| formula | symmetry | system | method | remark | result | lab value |
|---|---|---|---|---|---|---|
| NbW2S3Te3 | Cm | +2.4% biaxial strain in the (100) plane | r2SCAN+D3(BJ) | - | V/N 23.2 Å^3/atom | - |
| ScCd2Zn intermetallic | Fm-3m | - | mBEEF | - | formation enthalpy -0.21 eV atom⁻¹ | - |
| Pb2Sn2SeS3 | Cmmm | - | DFT-r2SCAN | - | V/N 26.3 Å^3/atom | - |
| AgCd2AlSe4 (silver cadmium aluminum selenide) | Pmm2 | - | r2SCAN+D3(BJ) | doubtful: it includes the strain energy of another functional's geometry | energy difference ΔE with respect to the I-42m ordered configuration 63.47 meV per atom | - |
| Ga6Al2P2Sb5As | Cm | - | DFT-HSE06 | - | calculated lowest direct bandgap 0.562 eV | - |
| VFe2Ni3 | P4/mmm | +1.6% biaxial strain in the (001) plane | MACE-MPA-0 (machine-learned potential) | - | ΔE vs. the undeformed cell 5.481 meV per atom; ⟨σ∥⟩ (tension positive) 4.547 GPa | - |
| Mo2W5 intermetallic | R-3m | - | HISS | - | N(E) within ~0.2 eV of EF 0.315 states/eV per atom | - |
| Cd2Mn2SSe3 | P1 | - | DFT-r2SCAN | - | formation enthalpy -0.87 eV atom⁻¹ | - |
| C6H10S2 | P21/c | +0.75% biaxial strain in the (001) plane | HSE06+D3 | - | V/N 10.9 Å^3/atom | - |
| La2STeH2 | P-3m1 | - | DFT-HSE06 | - | calculated lowest direct bandgap 2.517 eV; mh* (harmonic average over directions) 0.643 mₑ | - |
| Y2P (yttrium phosphide) | P4/nmm | - | DFT (LDA) | - | V/N 21.9 Å^3/atom | - |
| Gd2Mn2O7 (gadolinium manganese oxide) | C2/m | -3.6% axial strain in the [100] direction | MS-B86bl | - | N(E) within ~0.4 eV of EF 0.219 states/eV per atom; spin polarisation near the Fermi level 99.79 %; largest on-site spin moment 6.843 μB | - |
| Co2In3 intermetallic | P-3m1 | - | DFT-PBEsol | - | formation enthalpy 0.02 eV atom⁻¹ | - |
| BaCdTiSe4 (barium cadmium titanium selenide) | P2_1/m | - | DFT (LDA) | - | calculated electronic band gap 1.17 eV | - |
| AgHF2 | P63/mmc | - | TASK | doubtful | mh* (harmonic average over directions) 6.533 mₑ | - |
| Ba4Al6O12Se | I-43m | - | DFT-PBEsol | - | static dielectric constant κ 8.1 | - |
| SnHgCu2S2Se2 | C2 | - | PET-OMat-S (machine-learned potential) | - | V/N 23.6 Å^3/atom | - |
| HgMg4S5 (mercury magnesium sulfide) | I-4 | - | DFT-HSE06 | - | conduction-band effective mass 0.28 mₑ | - |
| LiAu2Al | Fm-3m | on the lattice of ZrAu2Al | DFT-PBEsol | - | calculated electronic band gap 0.00 eV | - |
| FeO4 (iron oxide) | C2/c | external pressure of 1.5 GPa | rev-vdW-DF2 | - | optical transition energy (median) 1.894 eV | - |
| Ga2SiSe | I-42d | - | DFT-PBEsol | - | elastic tensor component C13 45.01 GPa; elastic tensor component C33 96.26 GPa; elastic tensor component C44 43.13 GPa; optical transition energy (median) 3.352 eV; Poisson's ratio from the Hill-averaged bulk and shear moduli 0.266; longitudinal wave velocity of the polycrystalline aggregate 4.915 km/s | - |
| CoInGe (cobalt indium germanide) | P4/nmm | - | DFT-PBEsol | - | N(E) within ~0.2 eV of EF 0.423 states/eV per atom; spin polarisation near the Fermi level 6.61 %; largest on-site spin moment 0.603 μB; magnetocrystalline anisotropy energy (positive for an easy axis) 0.041 meV per atom; magnetocrystalline anisotropy energy density (positive for an easy axis) 0.401 MJ/m³; orbital moment m_orb of the most strongly magnetic element 0.044 μB | - |
| Ir7In intermetallic | Fm-3m | - | DFT-r2SCAN | - | V/N 14.8 Å^3/atom | - |
| Ta2Ru5Co intermetallic | P4/mmm | +3% (100) biaxial strain, out-of-plane dimension fixed | DFT-r2SCAN | - | mean nearest-neighbour (NN) spacing 2.728 Å; smallest first-neighbour distance of ruthenium 2.714 Å; longest Ru–neighbour distance in the first coordination sphere 2.829 Å | - |
| ReWCr10 intermetallic | P-1 | +3% (001) biaxial strain, out-of-plane dimension fixed | r2SCAN+rVV10 | - | N(E) within ~0.4 eV of EF 0.799 states/eV per atom; ΔE vs. the undeformed cell 42.91 meV per atom; ⟨σ∥⟩ (tension positive) 17.84 GPa | - |
| TiTa3C2 (titanium tantalum carbide) | C2/m | - | rev-vdW-DF2 | - | N(E) within ~0.4 eV of EF 0.560 states/eV per atom | - |
| CrP | I41md | - | SOGGA11 | - | V/N 13.0 Å^3/atom | CrP (Pnma): volume = 12.47 Å³/atom (diffraction) |
| Y2Se3 (yttrium sesquiselenide) | P-3m1 | - | DFT-PBEsol | - | mh* (harmonic average over directions) 0.258 mₑ; optical transition energy (median) 4.258 eV | - |
| LiCdSeH | R-3m | on the lattice of LiZnSeH | DFT-PBEsol | - | conduction-band effective mass 0.38 mₑ | - |
| BaLa2O4 (barium lanthanum oxide) | Fd-3m | - | DD-RSH-CAM | - | calculated lowest direct bandgap 6.035 eV | - |
| AgCd2GaTe4 | Pm | - | PET-MAD-S 1.6 (machine-learned potential) | without LO-TO splitting | maximum zone-center phonon frequency (no LO-TO splitting) 205 cm^-1 | - |
| MnIrO4 (manganese iridium oxide) | P2/m | - | DFT (LDA) | doubtful: it includes the strain energy of another functional's geometry | relative energy E_rel (reference: P21 structure) 0.90 meV per atom | - |